GGA-PBE predicts that a (001) slab of Ni2Cu2Al3 intermetallic (No. 12) (5.9 Å thick film) has a WF of 4.35 eV. GGA-PBE gives a neutral missing S atom (v_S) (next to 1 Cd, 2 Mg and 1 Zn) in ordered Mg0.25Cd0.25Zn0.5S (No. 6) (32-atom supercell) a mean radial displacement of the defect's first coordination shell (positive outward) of -0.219 Å and a maximum host-atom displacement of 0.835 Å. r²SCAN+D3(BJ) predicts that Cu2WP2Cl2 (No. 42) has a V/N of 21.8 Å³ per atom. GGA-PBEsol predicts that a (010) slab of TiIrSi2 (titanium iridium silicide) (No. 26) (13.9 Å thick film) has a N(E) within ~0.2 eV of EF of 0.661 states/eV per atom. PBE+rVV10L gives a (010)-oriented slab of Ca2AgSi (calcium silver silicide) (~8 Å thick, indexed on the ordered crystal's axes, outermost Ag replaced by Hg) a WF of 3.06 eV. GGA-PBEsol predicts that Li8Au4Ga2AsP (Pm) has a N(E) within ~0.4 eV of EF of 0.229 states/eV per atom and a ΔH_mix relative to Li4Au2GaAs (R3m) and Li4Au2GaP (R3m) of 0.565 meV/atom. MACE-MPA-0 (machine-learned potential) gives inverse Heusler Mn2CoAl(110) surface (8.0 Å thick film) a surface energy of 2.02 J m⁻². LDA gives YSc3InN5 (yttrium scandium indium nitride) (No. 8) a V/N of 11.8 Å³ per atom. GGA-PBEsol predicts that a (010) slab of YScInN3 (yttrium scandium indium nitride) (No. 44) (4.7 Å thick film) has a surface energy of 0.98 J m⁻². r²SCAN gives a neutral Si-on-Ge antisite (site 2 of 4) in Sn3Ge4Si5 (P3m1) (36-atom cell, from the pure elements) an E_f of 0.09 eV. GGA-PBEsol predicts that a (110) slab of NiO (nickel oxide) (No. 225) (5.8 Å thick film) (remark: not the ground state) has an average nearest-neighbor distance of 1.975 Å, a film thickness t from the outermost nuclear positions of 4.245 Å and a shortest interatomic distance of 1.921 Å. GGA-PBEsol predicts that an Au-on-Ni substitution (Au_Ni) in rhombohedral Ni3C (1/24 substitution) has a unit cell dimension a of 4.586 Å, a lattice parameter c of 12.87 Å, a mean dopant-site bond length (CN = 2) of 2.097 Å and a volume change per atom of 2.552 %. revPBE predicts that TiMn2B6 (titanium manganese boride) (No. 166) (remark: doubtful: it includes the strain energy of another functional's geometry) has a ΔH_mix relative to MnB2 (P6/mmm) and TiB2 (P6/mmm) of 43.63 meV/atom. vdW-DF-C09 predicts that a (11-20) slab of ScAlO3 (scandium aluminum oxide) (No. 161) (10.1 Å thick film) has an EA of 2.84 eV. r²SCAN gives In2AlAs2Sb (No. 44) a unit cell dimension a of 4.312 Å, a lattice parameter b of 4.344 Å and a lattice parameter c of 18.37 Å. rVV10 gives an ultrathin sheet of 2H-NbS2 (2 monolayers) a cleavage energy Ecl of 0.46 J m⁻². PET-OMat-S (machine-learned potential) gives a (100) slab of TiSi (titanium silicide) (No. 65) (9.1 Å thick film) a surface energy of 1.49 J m⁻². GFN1-xTB (tight binding) predicts that PbGe2Si3C6 (No. 157) has a directionally averaged hole effective mass (harmonic mean) of 0.869 m_0, a Voigt–Reuss–Hill shear modulus of 107.1 GPa, a Young's modulus (Voigt–Reuss–Hill average) of 266.9 GPa, a highest Γ-point phonon frequency of the simulation cell of 731.6 1/cm, a Poisson's ratio νH in the Hill approximation of 0.246 and an aggregate compressional wave velocity VP of 7.480 km/s. GGA-PBE gives neutral Y on the La site (Y_La) in LaYAl2O6 (lanthanum yttrium aluminum oxide) (No. 155) (40-atom cell, μi = μi(pure element)) (remark: doubtful: it includes the strain energy of another functional's geometry) an E_f of -0.12 eV. GGA-PBEsol gives Fe3NiB2 (Fmm2) a V/N of 8.7 Å³ per atom. GGA-PBEsol predicts that Zr substituting for Hf in HfTiGe2 (Amm2) (25% Zr) has a N(E) within ~0.4 eV of EF of 0.515 states/eV per atom. LDA predicts that ordered Al0.5Ga0.5Te0.5Se0.5 (No. 6) (remark: doubtful: it includes the strain energy of another functional's geometry) has a ΔH_mix relative to Al2TeSe (R3m) and Ga2TeSe (R3m) of -14.70 meV/atom. GGA-PBEsol predicts that CsCl-type LiAg has a N(E) within ~0.2 eV of EF of 0.295 states/eV per atom and a ⟨vF⟩ of 10.11 10⁵ m/s. r²SCAN+rVV10 predicts that an ultrathin sheet of GeSb2SeTe3 (No. 160) (2 monolayers) (remark: doubtful: the smearing may have much effect on the result) has an ionization potential (IP) of 4.14 eV. When bulk GeS0.5Se0.5 (alloy, Pnma) is measured, the band gap is 1.28 eV (optical absorption). rev-vdW-DF2 predicts that an ultrathin sheet of ordered GeS0.5Se0.5 (No. 26) (2 monolayers) has a theoretical band gap of 1.12 eV. Measurements on bulk MgCl2 (R-3m) find a band gap of 9.2 eV. PBE0@PBE gives an ultrathin sheet of beta-MgCl2 (2 monolayers) a theoretical minimum direct energy gap of 8.075 eV. MACE-MPA-0 (machine-learned potential) gives Sn3Ge4C3 (No. 8) a V/N of 18.6 Å³ per atom. GGA-PBE gives a (11-20) slab of InAlO3 (indium aluminum oxide) (No. 160) (8.2 Å thick film) an ionization potential (IP) of 6.43 eV. r²SCAN+D3(BJ) predicts that an ultrathin sheet of matlockite-type CaHBr (2 monolayers) has an ionization potential (IP) of 7.16 eV. MS2 gives ordered Cs0.25K0.75I0.5Br0.5 (No. 139) (remark: doubtful) a directionally averaged hole effective mass (harmonic mean) of 1.193 m_0. MACE-MPA-0 (machine-learned potential) predicts that Al2NP (No. 156) has a frequency of the lowest Γ-point optical mode (negative values denote imaginary frequencies) of 161.7 1/cm. PBE+D3(BJ) gives ordered Mg0.25Cd0.25Zn0.5O(010) surface (No. 38) (4.0 Å thick film) a WF of 5.61 eV.